DFT results

With PBE+D3(BJ), we obtain for a nanosheet of monoclinic ordered Bi$_{2}$S$_{1.5}$Se$_{1.5}$ in C2/m (2 layers thick) an energy of cleavage of 0.38 J/m^2.
With LDA, we obtain for gallium substituting for lithium in tetragonal lithium aluminide (LiAl) in I4$_{1}$/amd (1-in-16 doping, with -0.75% equibiaxial strain parallel to (001)) (remark: doubtful: it includes the strain energy of another functional's geometry) a substitution energy E$_{sub}$ of 0.74 eV.
With GGA-PBEsol, we obtain for trigonal Cu$_{2}$InAlO$_{4}$ in P$\bar{3}$m1 a computed direct band gap of 1.377 eV.
Calculations on cadmium substituting for aluminum (next to 4 Sb) in orthorhombic ordered AlAs$_{0.25}$Sb$_{0.75}$ in Amm2 (1-in-16 replacement) with GGA-PBEsol yield a computed energy gap between occupied and unoccupied states of 0.000 eV.
In the lab, Na2PtC2 (P-3m1) shows a = 4.503, c = 5.205 Å (powder). Calculations on Na2PtC2 in P-3m1 with r²SCAN yield a cell parameter a of 4.487 Å and a c-axis lattice parameter of 5.185 Å.
With revPBE, we obtain for a nanosheet of tetragonal iron(II) selenide (FeSe) in P4/nmm (number of layers: 1) (remark: doubtful) a computed band gap of 0.00 eV.
With r²SCAN, we obtain for cubic LaY$_{3}$Se$_{4}$ in Pm$\bar{3}$m a N(E) within ~0.4 eV of E$_{F}$ of 0.537 states/eV per atom.
Calculations on orthorhombic ordered Mo$_{0.75}$W$_{0.25}$Si$_{2}$ in Immm with GGA-PBE yield a cell parameter a of 4.558 Å, a b-axis lattice constant of 7.878 Å, a c-axis lattice parameter of 9.116 Å, a density ρ of 7.064 g/cm³, an average nearest-neighbor distance of 2.607 Å and a minimum atomic pair distance r$_{min}$ of 2.595 Å.
Calculations on monoclinic MgZnSi$_{2}$O$_{6}$ in C2/c with rigid-ion Morse (force field) yield a θ$_{D}$ from elastic constants of 591.2 K.
With r²SCAN, we obtain for tetragonal calcium acetylide(1 1 0) (8.1 Å thick layer) an average nearest-neighbor distance of 1.696 Å, a film thickness t from the outermost nuclear positions of 5.534 Å and a minimum atomic pair distance r$_{min}$ of 1.254 Å.
Measurements on WSi2 (I4/mmm) find a work function of 4.7 eV (approximate mid-value of reported values). Calculations on hexagonal tungsten disilicide(11$\bar{2}$0) in P6$_{2}$22 (9.9 Å thick layer) with LDA yield an E$_{vac}$ − E$_{F}$ of 4.79 eV.
With PET-OMat-S (machine-learned potential), we obtain for Sn substituting for As in Rh2As in Fm-3m (1 in 8) a substitution energy E$_{sub}$ of 0.99 eV.
Calculations on a neutral hafnium vacancy (site 4 of 4) in triclinic Hf$_{4}$Zr$_{4}$C$_{3}$N$_{5}$ in P1 (32-atom supercell, elemental reference states) with GGA-PBEsol yield an E$_{f}$ of 5.77 eV.
With GGA-PBE, we obtain for a nanosheet of HfSTe (remark: doubtful) an E$_{vac}$ − E$_{F}$ of 4.59 eV.
With LAK, we obtain for silver substituting for palladium (site 1 of 2) in orthorhombic Pd$_{3}$Li$_{3}$Al$_{2}$ in Pmm2 (1-in-12 replacement) (remark: doubtful: it includes the strain energy of another functional's geometry) a substitution energy E$_{sub}$ of 0.89 eV.
Calculations on neutral antisite indium on the arsenic sublattice in cubic ordered InSb$_{0.75}$As$_{0.25}$ in P$\bar{4}$3m (32-atom supercell, elemental reference states) with AM05 (remark: doubtful: it includes the strain energy of another functional's geometry) yield an E$_{f}$ of 1.33 eV.